First-principles data

[DFT (PBE)] WMo₂ (001) surface (space group #69), 20.2 Å film: surface energy = 2.87 J/m²
[HSEsol] CuCrS₂ (copper chromium disulfide) (space group #160), (112̄0) slab, 6.9 Å film: electron affinity = 4.95 eV
[r2SCAN meta-GGA] FeNiB (space group #69): density of states within about 0.2 eV of the Fermi level = 0.573 states/eV per atom, spin polarisation near the Fermi level = -43.19 %, largest spin moment on one atom = 2.290 μB
[PBE+D3(BJ)] W₂NbS₄Se₂ (space group #8), sheet, 1 layer (remark: doubtful): density of states at the Fermi level = 0.485 states/eV per atom
[vdW-DF-cx] cubic nickelous oxide (001) surface, 6.3 Å film (remark: not the ground state): density of states within about 0.2 eV of the Fermi level = 0.959 states/eV per atom, spin polarisation near the Fermi level = -38.10 %, largest spin moment on one atom = 1.262 μB
[DFT (PBEsol)] Ge₂SiC (112̄0) surface (space group #156), 5.2 Å film: mean distance to the nearest neighbour = 2.071 Å, distance between the film's outermost nuclei = 4.822 Å, shortest distance between two atoms = 1.625 Å
[MACE-MPA-0 (machine-learned potential)] Ti3GaAl2 (space group P2/m), (001) surface, 6.9 Å film: surface energy = 1.57 J/m²
[DFT (PBE)] Zr₄AlPb (112̄0) surface (space group #187), 10.0 Å film: work function = 3.75 eV
[DFT-LDA] BN (boron nitride) (space group #187), sheet, 1 layer: electron affinity = 1.62 eV [observed: BN (cubic, F-43m): electron affinity -0.3 eV]
[DFT (PBE)] LiHS (lithium bisulfide) (space group #54), neutral V_{S} (site 2 of 2), 48-atom cell, from the pure elements: formation energy = 2.31 eV
[DFT (PBEsol)] SnSiGe₂ (space group #156), Al_{Sn}, 1 in 9: density of states within about 0.4 eV of the Fermi level = 0.108 states/eV per atom
[r²SCAN+rVV10] SnPtSe₄ (space group #10): density of states within about 0.4 eV of the Fermi level = 0.058 states/eV per atom
[r2SCAN meta-GGA] CoPt (112̄0) surface (space group #166), 9.3 Å film: work function = 4.66 eV
[DFT (PBE)] GaBSb₂ (space group #115): volume = 23.8 Å³ per atom
[DFT (PBE)] tetragonal lanthanum carbide, neutral V_{C}, 24-atom cell: mean outward shift of the defect site's first shell of neighbours = -0.296 Å, largest shift of a host atom = 0.296 Å
[PBE+D4] MgZn₂Te₃, (100) film, about 11 Å thick ({110} on the underlying cubic axes), with Se for the outermost Te: electron affinity = 3.81 eV
[r2SCAN meta-GGA] MoTe2 (space group P21/m): density of states within about 0.4 eV of the Fermi level = 0.295 states/eV per atom
[HSE06@PBE] GeSiP₂ (space group #8), sheet, 1 layer: ionization potential = 6.04 eV
[r2SCAN meta-GGA] Ga5AlN6 (space group P31m), (10-10) surface, 4.8 Å film: ionization potential = 5.73 eV
[optB88-vdW] Ti₄AgCu (space group #123): density of states within about 0.2 eV of the Fermi level = 0.662 states/eV per atom
[EAM (force field)] L12 Ni₃Fe: volume = 10.4 Å³ per atom [observed: volume 11.14 Å³/atom (diffraction)]
[DFT (PBE)] wurtzite SiGe (112̄0) surface, 9.9 Å film, hydrogen-capped: electron affinity = 3.26 eV
[r2SCAN meta-GGA] BiSbS₃, Pb_{Bi} in a sheet, 1 in 4: work function = 6.14 eV
[SCAN] CsGaS₂-mC16: calculated band gap = 3.70 eV
[DFT (PBEsol)] HfWSn₂Si₄O₁₆ (space group #115): density of states within about 0.4 eV of the Fermi level = 0.212 states/eV per atom
[DFT (PBE)] VMoN₂ (101̄0) surface (space group #164), 7.2 Å film: calculated band gap = 0.00 eV
[HSE06+D3(BJ)] In₃P₂Sb (100) surface (space group #119), 4.3 Å film: calculated smallest direct gap = 1.789 eV
[DFT-LDA] α-tin(II) oxide (space group #129), sheet, 3 layers: ionization potential = 4.57 eV [observed: SnO (P4/nmm): ionisation energy 4.65 eV (film, p-type, measured in air, photoelectron spectroscopy in air)]
[r²SCAN+D4] rhombohedral elemental bismuth (space group #166): volume = 35.8 Å³ per atom [observed: volume 35.07 Å³/atom (78 K, diffraction)]
[revPBE] BaSnHfZrO₆ (space group #42) (remark: doubtful: it includes the strain energy of another functional's geometry): formation energy = -2.69 eV per atom
[PET-OMAD-S (machine-learned potential)] vacancy-ordered double perovskite cesium chlorostannate (111) surface, 6.0 Å film: surface energy = 0.05 J/m²
[HSE03] SnBiSbTe₄ (space group #160), sheet, 1 layer (remark: doubtful): ionization potential = 5.18 eV